{"compound": "intermetallic PtFe", "space_group": "R-3m", "experimental value": "PtFe (CuAuI type, P4/mmm): ordered moment 2.8 μB (for Fe, 300 K, atomically ordered)", "method": "PBEsol", "remark": "not the ground state", "density of states within about 0.4 eV of the Fermi energy [states/eV per atom]": 1.208, "maximum local spin moment [Bohr magnetons]": 2.484}
{"compound": "Sb3As", "space_group": "R-3m", "system": "-1.5% (0001) biaxial strain", "method": "HSE06", "calculated bandgap [eV]": 0.00}
{"compound": "GeSi3O8", "space_group": "Immm", "system": "biaxially strained by +3% in the (010) plane, cell otherwise fixed", "method": "r²SCAN", "calculated Eg^dir [eV]": 3.828}
{"compound": "orthorhombic nickel germanide", "experimental value": "volume 13.40 Å³/atom (diffraction)", "method": "PBEsol", "volume [Å3/atom]": 13.1}
{"compound": "Cs3La3Si2Br4", "space_group": "Cc", "method": "PBE", "remark": "doubtful", "average electron effective mass [mₑ]": 0.81}
{"compound": "simple cubic tin", "method": "r²SCAN", "density of states within about 0.4 eV of the Fermi energy [states/eV per atom]": 0.549}
{"compound": "Ge2SbInTe5", "space_group": "P3m1", "method": "rVV10", "volume [Å3/atom]": 31.0}
{"compound": "BaFCl", "space_group": "P4/nmm", "system": "-1% biaxial strain in the (100) plane", "method": "AM05", "average electron effective mass [mₑ]": 0.60}
{"compound": "BAl3P2As2", "space_group": "P3m1", "method": "r2SCAN+D3(BJ)", "average electron effective mass [mₑ]": 0.17}
{"compound": "calcium barium titanium oxide (CaBaTi2O6)", "space_group": "P4/mmm", "system": "lattice parameters set to CaPbTi2O6 values", "method": "revPBE", "calculated bandgap [eV]": 1.79}
{"compound": "magnesium cadmium zinc telluride (MgCdZnTe3)", "space_group": "P3m1", "method": "HSE06@PBE", "calculated bandgap [eV]": 1.68}
{"compound": "sodium nickel chloride (Na2NiCl4)", "space_group": "I4_1/amd", "system": "non-spin-polarized", "method": "PBEsol", "total energy minus that of the run with ferromagnetic starting moments [meV per Ni atom]": 380.9}